First-principles data

| Formula | Space group | System | Method | Result | observed |
|---|---|---|---|---|---|
| K3Sb | Fm-3m, no. 225 | 2 GPa | LDA | length of lattice vector a 7.899 Å; density ρ 3.222 g/cm³; mean NN distance 3.420 Å | K3Sb (phase not stated) at ambient pressure: density = 2.35 g/cm³ |
| In3As2Sb | Imm2, no. 44 | -3% axial strain in the [100] direction | PBE | length of lattice vector a 4.351 Å; b-axis lattice constant 13.46 Å; lattice parameter c 6.425 Å; density ρ 5.440 g/cm³; mean NN distance 2.704 Å; shortest bond length from Sb to its first coordination sphere 2.815 Å | - |
| V3Ir5C2 | P4/mbm | - | PBE | length of lattice vector a 9.591 Å; lattice parameter c 2.767 Å | - |
| ZrTiN2 | P4/mmm | -0.8% biaxial strain in the (001) plane | PBEsol | length of lattice vector a 3.095 Å; lattice parameter c 4.413 Å; density ρ 6.565 g/cm³; mean NN distance 2.188 Å; shortest bond length from Zr to its first coordination sphere 2.188 Å; maximum distance from Zr to its first-shell neighbors 2.206 Å | - |
| GaB5N3P3 | P-6m2, no. 187 | 2 GPa | rev-vdW-DF2 | length of lattice vector a 3.023 Å; lattice parameter c 18.91 Å; density ρ 2.871 g/cm³; mean NN distance 1.749 Å; shortest bond length from Ga to its first coordination sphere 1.745 Å; maximum distance from Ga to its first-shell neighbors 1.745 Å | - |
| Ti2CSi | Pmm2, no. 25 | - | PBEsol | length of lattice vector a 2.798 Å; b-axis lattice constant 2.956 Å; lattice parameter c 6.432 Å; density ρ 4.241 g/cm³; mean NN distance 2.263 Å; shortest bond length from Ti to its first coordination sphere 2.103 Å | - |
| Cu2CoSnS4 | Fmm2, no. 42 | +2% axial strain in the [010] direction | PBEsol | length of lattice vector a 7.536 Å; b-axis lattice constant 7.720 Å; lattice parameter c 10.35 Å; density ρ 4.778 g/cm³; mean NN distance 2.258 Å; shortest bond length from Co to its first coordination sphere 2.211 Å | unstrained Cu2CoSnS4 (tetragonal, I-42m): density = 4.577 g/cm³ (calculated from lattice parameters, X-ray) |
| Mg2CdZn5O8 | R3m, no. 160 | - | PBE | length of lattice vector a 3.297 Å; lattice parameter c 65.31 Å; density ρ 4.990 g/cm³; mean NN distance 2.002 Å; shortest bond length from Mg to its first coordination sphere 1.987 Å; maximum distance from Mg to its first-shell neighbors 2.014 Å | - |
| PbSnBi2 | R3m, no. 160 | - | PBE | length of lattice vector a 4.679 Å; lattice parameter c 28.62 Å; density ρ 6.829 g/cm³; mean NN distance 2.991 Å | - |
| Ru3Fe2Ge2Si | Pbam | - | PBE | length of lattice vector a 5.349 Å; b-axis lattice constant 9.944 Å; lattice parameter c 3.969 Å | - |
| PtCo3GeSi3 | R3, no. 146 | 7.5 GPa | PBEsol | length of lattice vector a 6.323 Å; lattice parameter c 7.924 Å; density ρ 9.602 g/cm³; mean NN distance 2.347 Å; avg. NN distance at the Pt site (13 neighbors) 2.605 Å | - |
| NaCuSe | P4/nmm | +2.4% biaxial strain in the (110) plane | PBE | length of lattice vector a 4.111 Å; lattice parameter c 7.063 Å; density ρ 4.611 g/cm³; mean NN distance 2.701 Å; shortest bond length from Se to its first coordination sphere 2.573 Å; maximum distance from Se to its first-shell neighbors 2.573 Å | unstrained NaCuSe (P4/nmm): a = 4.1, c = 6.82 Å (diffraction) |
| Li5CdAg6Sn4 | Fmm2 | - | PBE | length of lattice vector a 9.501 Å; b-axis lattice constant 12.14 Å; lattice parameter c 10.49 Å; density ρ 6.968 g/cm³; mean NN distance 2.909 Å; shortest bond length from Ag to its first coordination sphere 2.882 Å | - |
| AlSc2Ga3N6 | P3m1, no. 156 | - | PBEsol | length of lattice vector a 3.045 Å; lattice parameter c 14.70 Å; density ρ 5.768 g/cm³; mean NN distance 2.124 Å; shortest bond length from Ga to its first coordination sphere 2.117 Å; maximum distance from Ga to its first-shell neighbors 2.153 Å | - |
| HfSn3Se6S2 | - | atomically thin sheet | PBEsol | length of lattice vector a 7.506 Å; b-axis lattice constant 12.97 Å; mean NN distance 2.639 Å; vertical height h between the lowest and highest atoms 3.224 Å | - |
| HfZrO4 | P-4m2, no. 115 | +1% isotropic strain within the (110) plane | PBE | length of lattice vector a 3.619 Å; lattice parameter c 5.299 Å; density ρ 7.984 g/cm³; mean NN distance 2.076 Å; shortest bond length from O to its first coordination sphere 2.075 Å; maximum distance from O to its first-shell neighbors 2.076 Å | - |
| HfZrSe4 | P21/m, no. 11 | - | r2SCAN | length of lattice vector a 7.347 Å; b-axis lattice constant 3.951 Å; lattice parameter c 9.984 Å; density ρ 6.940 g/cm³; mean NN distance 2.696 Å; conventional unit cell angle β 104.7 ° | - |
| Zr3GeO8 | I-42m | +2% uniaxial strain along [110] | PBE | length of lattice vector a 5.071 Å; lattice parameter c 10.54 Å; density ρ 5.816 g/cm³; mean NN distance 1.962 Å; shortest bond length from O to its first coordination sphere 1.793 Å; maximum distance from O to its first-shell neighbors 2.201 Å | unstrained Zr3GeO8 (I-42m): a = 5.005, c = 10.452 Å (diffraction) |
| WTiMo2Te8 | Pm, no. 6 | - | PBE+D3(BJ) | length of lattice vector a 6.413 Å; b-axis lattice constant 3.463 Å; lattice parameter c 13.11 Å; density ρ 8.258 g/cm³; mean NN distance 2.733 Å; conventional unit cell angle β 94.14 ° | - |
| Pd3PtSe4S4 | P-1, no. 2 | - | PBEsol | length of lattice vector a 5.558 Å; b-axis lattice constant 5.684 Å; lattice parameter c 7.677 Å; density ρ 6.566 g/cm³; mean NN distance 2.291 Å; shortest bond length from S to its first coordination sphere 2.109 Å | - |
| HfWO5 | Pmn21 | +2% biaxial strain in the (010) plane | PBE | length of lattice vector a 3.938 Å; b-axis lattice constant 3.906 Å; lattice parameter c 13.61 Å; density ρ 7.015 g/cm³; mean NN distance 1.915 Å; shortest bond length from Hf to its first coordination sphere 1.977 Å | - |
| Ge5Si3 | P3m1, no. 156 | - | PBEsol | length of lattice vector a 3.944 Å; lattice parameter c 12.93 Å; density ρ 4.265 g/cm³; mean NN distance 2.403 Å | - |
| Ti2Ga6C | Fm-3m, no. 225 | - | PBEsol | length of lattice vector a 8.134 Å; density ρ 6.493 g/cm³ | - |
| Cu2MgSiO4 | P-3m1, no. 164 | - | PBE | length of lattice vector a 2.950 Å; lattice parameter c 11.67 Å; density ρ 4.599 g/cm³; mean NN distance 1.858 Å; shortest bond length from Si to its first coordination sphere 1.918 Å; maximum distance from Si to its first-shell neighbors 1.918 Å | - |
| Li4MgGeO4 | C2/m, no. 12 | 7.5 GPa | PBEsol | length of lattice vector a 11.18 Å; b-axis lattice constant 2.900 Å; lattice parameter c 5.494 Å; density ρ 3.634 g/cm³; mean NN distance 1.934 Å; shortest bond length from Li to its first coordination sphere 1.879 Å | - |
| Ba3RhNbO7 | I4mm, no. 107 | - | PBEsol | length of lattice vector a 4.064 Å; lattice parameter c 21.31 Å; density ρ 6.789 g/cm³; mean NN distance 2.163 Å; shortest bond length from O to its first coordination sphere 1.923 Å; maximum distance from O to its first-shell neighbors 2.041 Å | - |
| CrCo2Ge | Fm-3m | at 8 GPa | PBEsol | length of lattice vector a 5.598 Å; density ρ 9.182 g/cm³; mean NN distance 2.424 Å; avg. NN distance at the Cr site (8 neighbors) 2.424 Å | - |
| GeSiO4 | C2221, no. 20 | -1% axial strain in the [001] direction | PBE | length of lattice vector a 7.188 Å; b-axis lattice constant 7.197 Å; lattice parameter c 7.042 Å; density ρ 3.003 g/cm³; shortest bond length from Si to its first coordination sphere 1.635 Å; maximum distance from Si to its first-shell neighbors 1.637 Å | - |
| FeSb2 | I4/mcm, no. 140 | -1% axial strain in the [001] direction | PBEsol | length of lattice vector a 6.299 Å; lattice parameter c 5.609 Å; density ρ 8.936 g/cm³; mean NN distance 2.738 Å; shortest bond length from Sb to its first coordination sphere 2.738 Å; maximum distance from Sb to its first-shell neighbors 3.491 Å | unstrained FeSb2 (loellingite, Pnnm): density = 8.16 g/cm³ (298 K) |
| L12 TiCo3 | Pm-3m | at 8 GPa | PBEsol | length of lattice vector a 3.497 Å; density ρ 8.723 g/cm³; mean NN distance 2.473 Å; shortest bond length from Co to its first coordination sphere 2.473 Å; maximum distance from Co to its first-shell neighbors 2.473 Å; ΔV/V0 -4.864 % | TiCo3 (Pm-3m) at ambient pressure: a = 3.614 Å (diffraction) |
| TaW2 | Fmmm | -0.75% uniaxial strain along [010] | PBE | length of lattice vector a 3.221 Å; b-axis lattice constant 4.547 Å; lattice parameter c 13.67 Å; density ρ 18.20 g/cm³; mean NN distance 2.754 Å; shortest bond length from Ta to its first coordination sphere 2.786 Å | - |
| HfZr2N3 | P-3m1, no. 164 | - | r2SCAN | length of lattice vector a 3.221 Å; lattice parameter c 7.931 Å; density ρ 9.388 g/cm³; mean NN distance 2.262 Å | - |